First-principles data

We ran DFT-PBEsol on Bi$_{2}$Sb [C2/m, monoclinic] (-1% uniaxial strain along [001]) and found that its mean atomic volume is 32.9 Å³ per atom. Experimentally, NbO4Sc (monoclinic wolframite-type, P2/c) has a band gap of 4.8 eV (powder, UV-vis diffuse reflectance). When NbO$_{4}$Sc [P$\bar{4}$m2, tetragonal] is calculated with LDA (VWN), the calculated band gap is 1.82 eV. Experiment gives unstrained O5STi (Pnma) a volume of 12.95 Å³/atom (298 K, diffraction). When O$_{5}$STi [Pnma, orthorhombic] (-0.8% biaxial strain in the (100) plane) is calculated with DFT-PBE, the mean atomic volume is 14.0 Å³ per atom. When Ag2CuAl [P4/mmm] (at 16 GPa) is calculated with MACE-MPA-0 (machine-learned potential), the lowest zone-center optical phonon frequency (negative if imaginary) is 118.9 cm^-1.